With r2SCAN+U, we obtain for RbCrTiV2O8 (Cm) (remark: without scattering by spins) a lattice thermal conductivity along the a axis at room temperature from the Boltzmann transport equation with r2SCAN+U of 4.06 W/(m·K), a lattice thermal conductivity along the b axis at room temperature (BTE, r2SCAN+U) of 13.23 W/(m·K), a κL along c at room temperature (r2SCAN+U, phonon BTE) of 4.45 W/(m·K), a maximum directional κL at room temperature from the r2SCAN+U phonon Boltzmann transport equation of 13.23 W/(m·K) and an average lattice thermal conductivity of the isotopically pure crystal at room temperature (BTE, r2SCAN+U) of 7.29 W/(m·K).
With r2SCAN+rVV10, we obtain for LaThAs2 (P4/mmm) a magnetic moment of 0.00 Bohr magnetons per atom.
With DFT-r2SCAN, we obtain for Sc2HfB4N (01-18) (R-3m) a surface energy of 2.37 J/m².
With Boltzmann equation in PET-MAD, on a structure that the potential relaxed and DFT didn't, we obtain for CuCoO2 (R-3m) (temperature: 300) a relative coherence contribution to the lattice thermal conductivity at room temperature (BTE, machine-learned potential) of 0.14 %, a Γ_4ph/Γ_total of heat-carrying modes (300 K, BTE, ML potential) of 10.5 %, a phonon mean free path at 50% cumulative lattice thermal conductivity at room temperature (BTE, machine-learning potential) of 147.1 nm, a lattice contribution to the a-axis thermal conductivity at room temperature (MLFF + BTE) of 101.19 W/(m·K), a κ_lat along the b axis at room temperature from the phonon Boltzmann equation with a machine-learned potential of 101.19 W/(m·K) and a MLIP-based BTE lattice thermal conductivity along c at room temperature of 111.65 W/(m·K).
Calculations on neodymium(III) nitride (R3m) with optB86b-vdW yield a volume per atom of 17.0 Å³/atom. Experimentally, NdN (Fm-3m) has a volume of 16.87 Å³/atom (diffraction).
With DFT-r2SCAN, we obtain for ScTa3O6 (R-3) a ΔHf of -2.90 eV atom⁻¹.
With DFT-r2SCAN, we obtain for Zn4In2As3I5 (Pmm2) a modulus of rigidity (G) of 15 GPa and a Young's modulus of elasticity of 39 GPa.
Calculations on Pb4La2O7 (P-1) with DFT-HSE06 yield a computed direct gap Eg^dir of 2.55 eV, a computed band gap including spin-orbit coupling of 2.32 eV, a D_calc of 7.41 g cm⁻³ and a formation energy with respect to competing phases of 44 meV per atom.
Calculations on RbBaBi (P-62m) with DFT-r2SCAN yield a volume per atom of 47.4 Å³/atom.
With DFT-r2SCAN, we obtain for Rb2Ba2SbP (P-6m2) a modulus of rigidity (G) of 15 GPa and a Young's modulus of elasticity of 38 GPa.
With DFT-r2SCAN, we obtain for Mo3Ir (Pm-3n) a D_calc of 13.01 g cm⁻³, an E_coh of 6.10 eV atom⁻¹ and a Fermi-level density of states of 1.099 per eV per atom.
With Boltzmann equation in r2SCAN, we obtain for Mg2HgS3 (Fdd2) an anisotropy factor κ_lat(max)/κ_lat(min) at room temperature from the BTE with the r2SCAN meta-GGA of 1.04, a smallest principal value of the lattice thermal conductivity tensor at room temperature from the Boltzmann transport equation with r²SCAN of 1.66 W/(m·K), a ⟨Γ/ω⟩ (phonon BTE, r2SCAN, 300 K) of 2.37 % and a lattice thermal conductivity (κxx + κyy + κzz)/3 at room temperature (r2SCAN, BTE) of 1.70 W/(m·K).
With Boltzmann equation in r2SCAN, we obtain for Li2ScMgSnSb (R3m) (temperature: 300, grain: 50) a lattice thermal conductivity (κxx + κyy + κzz)/3 at room temperature (r2SCAN, BTE) of 10.81 W/(m·K), a smallest principal value of the lattice thermal conductivity tensor at room temperature from the Boltzmann transport equation with r²SCAN of 9.72 W/(m·K), an anisotropy factor κ_lat(max)/κ_lat(min) at room temperature from the BTE with the r2SCAN meta-GGA of 1.17, a ⟨Γ/ω⟩ (phonon BTE, r2SCAN, 300 K) of 1.58 %, a fraction of the phonon thermal conductivity carried by interband tunneling at room temperature (r2SCAN BTE) of 0.80 % and a mean phonon thermal conductivity κph at room temperature and 50 nm grain size calculated with the r2SCAN functional of 3.2 W/(m·K).
With DFT-HSE06, we obtain for GaAl3N4 (R3m) a computed direct gap Eg^dir of 4.45 eV and a computed band gap including spin-orbit coupling of 4.16 eV. As measured, Al0.75Ga0.25N (alloy, wurtzite, P63mc) has a band gap of 5.25 eV (film, 300 K, deep-UV photoluminescence). As measured, GaAl3N4 (alloy, P63mc) has a band gap of 5.2 eV (film, doped, 295 K, photoluminescence).
With r2SCAN+rVV10, we obtain for LiBeP (P63mc) a ΔHf of -0.59 eV atom⁻¹.
Calculations on half-Heusler ZrPdPb with r2SCAN, from the elastic constants yield a longitudinal sound velocity vl (polycrystalline average) of 4.33 km s⁻¹, a polycrystalline shear wave velocity vs of 2.28 km s⁻¹ and an elastic Debye temperature of 270 K.
Calculations on the (10-14) surface of AgTaO3 (R-3c) with DFT-r2SCAN yield a surface energy of 1.00 J/m².
With DD-r2SCANH with spin-orbit coupling, we obtain for LiGeB3 (Pa-3) an offset of the lowest direct gap above the band gap computed with DD-r²SCANH of 0.26 eV.
With DFT-r2SCAN, we obtain for ThNiSn (Pnma) a D_calc of 10.35 g cm⁻³, a formation energy with respect to competing phases of 145 meV per atom, an E_coh of 5.21 eV atom⁻¹ and a Fermi-level density of states of 0.36 per eV per atom.
Calculations on Ti2CoCu (Fm-3m) with DFT-r2SCAN yield a magnetic moment of 0.01 Bohr magnetons per atom.
With HSE06, with r2SCAN's spin-orbit correction, we obtain for BeIn2S4 (Fd-3m) (wavelength: 355, thickness: 2000, diameter: 50, bias: 3, gap: HSE06, bands: semilocal) a computed photodiode band gap of 2.27 eV.
With DFT-r2SCAN, we obtain for Si10C9 (010) (C222) a surface energy of 2.23 J/m².
Calculations on K2(NO3)(N3) (P-421m) with r2SCAN+rVV10 yield a bulk modulus of 28 GPa.
Calculations on InSbTe3 (R3m) with HSE06, on the structure from r2SCAN+rVV10 yield a high-frequency dielectric constant (HSE06) of 21.50.
With DFT-r2SCAN, we obtain for Sc7B8O3 (P-3m1) a modulus of rigidity (G) of 176 GPa and a Young's modulus of elasticity of 404 GPa.
With DFT-r2SCAN, we obtain for Na2ZnSn5 (C2) a D_calc of 5.16 g cm⁻³ and an E_coh of 2.66 eV atom⁻¹.
Calculations on ZnSiAsP (I212121) with AMSET without the carriers' screening of phonons (r2SCAN's bands fitted to HSE06's, with spin-orbit coupling) yield a Fröhlich scattering fraction for electrons in the impurity-free crystal at 900 K of 92 %, a thermoelectric power factor (PF) anisotropy ratio, best/worst axis, with electron doping optimised for the best axis (AMSET, T = 900 K) of 1.5, an AMSET power factor at 900 K and optimal electron doping along the most favourable axis of 52.2 μW/(cm K²), an electrical conductivity at an electron concentration of 10¹⁹ cm⁻³ and 900 K (AMSET) of 101 S/cm and an AMSET-calculated mobility at 900 K for an electron concentration of 10¹⁹ cm⁻³ of 63 cm2/V·s.
With phonons alone in PBEsol, with the spins held in order, at 300 K, we obtain for iron monoaluminide (P4/mmm) a phonon-limited electrical resistivity at room temperature of 46.48 μΩ cm and an electronic mean free path ℓ (300 K, phonon scattering only) of 4.6 nm. When FeAl (Pm-3m) is measured, the resistivity is 56.7 μΩ cm (295 K).
Calculations on the (01-1) surface of MoReS3Cl (P-1) with r2SCAN+rVV10 yield a surface energy of 0.57 J/m².
Calculations on SrZn4Ge (P-6m2) with DFT-r2SCAN yield a modulus of rigidity (G) of 28 GPa and a Young's modulus of elasticity of 72 GPa.
With DFT-r2SCAN, we obtain for cubic antiperovskite Na3HTe a volume per atom of 21.0 Å³/atom.
With r2SCANh, we obtain for RbHg2GaO4 (P42/n) (remark: without LO-TO splitting) a highest optical phonon frequency at Γ of 835 1/cm.